Simulation summary

GaAlN2 in Cm ((100) plane strained biaxially by +2%) was studied in PBE0@PBE, where its theoretical E_gap equals 4.63 eV.

Within DFT (PBEsol), BiSbSe3 in Pnma is found to have a theoretical E_gap of 0.75 eV.

Within HSE06@PBE, Ga2SeS in R3m (at 6 GPa) is found to have a theoretical E_gap of 1.40 eV.

LiBiZr2O6 in P4/mmm was studied in optB88-vdW, where its theoretical E_gap equals 1.82 eV.

Within HSE06@PBE, SeO2 (selenium dioxide) in Pmc2_1 (+2% biaxial strain parallel to (001), zero out-of-plane strain) (remark: doubtful: the step to a band edge, which was taken from another method's bands, may not hold here) is found to have a theoretical E_gap of 4.82 eV.

Within optB88-vdW, In4GaPAs4 in R3m (+1.2% uniaxial strain along [0001]) is found to have a theoretical E_gap of 0.00 eV.

Within BLYP, Cu5AgSn2 in Pmm2 (keeping the Cu5NiSn2 lattice) is found to have a theoretical E_gap of 0.00 eV.

Within r²SCAN+D3(BJ), LiAgIn2S4 in I-4 is found to have a theoretical E_gap of 1.78 eV.

Within GFN1-xTB (tight binding), Ge2Si in Pmn2_1 ([001] axis strained by -4.5%, remaining dimensions unchanged) is found to have a theoretical E_gap of 0.00 eV.

Within TPSS, Ca2HfRuO6 in C2/m is found to have a theoretical E_gap of 0.00 eV.

In the lab, Bi0.5Na0.5TiO3 (rhombohedral perovskite, R3c) shows a band gap of 3.3 eV. Within r²SCAN0, NaBiTi2O6 in C2/m is found to have a theoretical E_gap of 4.98 eV.

Mg2LaTe3F in P-6m2 ((0001) plane strained biaxially by +0.8%) was studied in DFT (PBE), where its theoretical E_gap equals 1.42 eV.

In5AlP6 in Pm ((001) plane strained biaxially by +0.5%) was studied in DFT (LDA), where its theoretical E_gap equals 0.50 eV.

Na4SnO4 (sodium orthostannate) in P-1 (ε_[001] = -2%, uniaxial) was studied in PBE0@PBE, where its theoretical E_gap equals 4.40 eV.

Within PBE+D3(BJ), W2MoReS8 in Cm (-1% biaxial strain in the (100) plane) is found to have a theoretical E_gap of 0.00 eV.

SnSiO4 in Cmmm was studied in GW (G0W0 from PBE), where its theoretical E_gap equals 4.14 eV.

As measured, unstrained BN (hexagonal, P63/mmc) has a band gap of 5.97 eV (bulk). Within HSE06@PBE, h-BN in P63/mmc (+0.8% uniaxial strain along [1-100]) is found to have a theoretical E_gap of 4.74 eV.

IrCoAl2 in I4/mmm was studied in DFT (PBE), where its theoretical E_gap equals 0.00 eV.

As measured, unstrained CdS (phase not stated) has a band gap of 2.43 eV (298 K, direct, bulk value). CdS (cadmium sulphide) in P3_221 (keeping the HgS lattice) was studied in HSE06@PBE, where its theoretical E_gap equals 1.20 eV.

Within PBE0, MgYGaSnN4 in Pm is found to have a theoretical E_gap of 2.73 eV.

Experimentally, Ga3AlN4 (alloy, P63mc) has a band gap of 3.95 eV (film, 106 nm, 300 K, spectroscopic ellipsometry). Within PW91, Ga3AlN4 in Pm (Pm atomic arrangement with 42% mixed pairs) is found to have a theoretical E_gap of 2.44 eV.

Within DFT (PBEsol), yavapaiite-type BaMoP2O8 ((001) plane strained biaxially by +2%) is found to have a theoretical E_gap of 0.00 eV.

Within hybrid DFT (HSE06), a sheet of Pb2CrWTe6 is found to have a theoretical E_gap of 0.00 eV.

As measured, InGaP2 (phase not stated) has a band gap of 1.83 eV (p-type). CuAu-ordered InGaP2 in P-4m2 (ε_[110] = +0.75%, uniaxial) was studied in HSE06@PBE, where its theoretical E_gap equals 1.71 eV.